| Compound | Space group | Theory | Remark | Energy of formation [eV per atom] | lab value |
|---|---|---|---|---|---|
| europium iron garnet (Eu3Fe5O12) | - | r2SCAN+D3 | - | -2.33 | - |
| β-potassium hexafluoroaluminate | I4/m, #87 | PET-MAD (a learned potential that was trained on r2SCAN), at its own relaxed structure and not DFT's | - | -3.46 | K3AlF6 (I41/a): formation enthalpy = -3.45 eV/atom (298 K, thermochemical tables) |
| intermetallic RhPb | P6/mmm, #191 | optB86b-vdW | - | -0.03 | formation enthalpy = -0.171 eV/atom (high-temperature direct synthesis calorimetry) |
| Mn2ZnAs2 (manganese zinc arsenide) | P-3m1, #164 | revTPSS | - | -0.11 | - |
| pyrophanite (MnTiO3) | R-3 | B3LYP | - | -2.89 | formation enthalpy = -1359 kJ/mol (hexagonal, 298 K) |
| KSb (potassium antimonide) | P2_1/c, #14 | PBE0 | - | -0.52 | formation enthalpy = -83 kJ/mol (298 K, thermochemical tables) |
| intermetallic Y5Sn3 | P6_3/mcm, #193 | r2SCAN | - | -0.87 | formation enthalpy = -582.4 kJ/mol (calorimetry) |
| ScOs2 | P63/mmc | r2SCAN, corrected for spin-orbit coupling | - | -0.45 | - |
| CsBi3Se5 (cesium bismuth selenide) | Pnma, #62 | B3LYP | - | -0.60 | - |
| delta-AuSn | P63/mmc | HSE06+D3 | - | -0.14 | formation enthalpy = -30.5 kJ/mol (hexagonal, 298 K) |
| rock-salt lead(II) telluride | - | r2SCAN+rVV10 | - | -0.49 | formation enthalpy = -70.2 kJ/mol (NaCl type (B1), 298 K) |
| Li3NiCoMnO6 | C2 | vdW-DF3-opt2 | - | -1.77 | - |
| L12 FePt3 | Pm-3m, #221 | MS2 | - | -0.25 | formation enthalpy = -82.6 kJ/mol (give or take 0.024) |
| Pb5S2I6 | C2/m, #12 | SCAN | - | -0.62 | - |
| thallium bismuth telluride | R-3m, #166 | BEEF-vdW | - | -0.32 | - |
| spinel cadmium chromium sulfide | - | r2SCAN+rVV10 | - | -1.02 | - |
| monoclinic lithium metazirconate | - | r2SCAN | - | -2.97 | formation enthalpy = -1757.3 kJ/mol (298 K) |
| disodium octaborate | P2_1/c, #14 | revPBE | it relaxed far from the starting structure | -2.29 | formation enthalpy = -1413.2 kcal/mol (298 K) |
| intermetallic CeRh3 | Pm-3m, #221 | optB86b-vdW | - | -0.61 | - |
| silver(I) tungstate | Pnn2, #34 | BLYP | - | -1.40 | Ag2WO4 (phase not stated): formation enthalpy = -221.2 kcal/mol (298 K) |
| indium(III) phosphide | - | vdW-DF-cx | - | -0.18 | formation enthalpy = -88.7 kJ/mol (298 K) |
| CsErZnSe3 | Cmcm | B3LYP | - | -1.65 | - |
| β-NaFeO2-type lithium gallium sulfide | - | BEEF-vdW | - | -1.07 | - |
| double perovskite barium gadolinium niobate | I4/m, #87 | r2SCAN+D3 | - | -3.39 | - |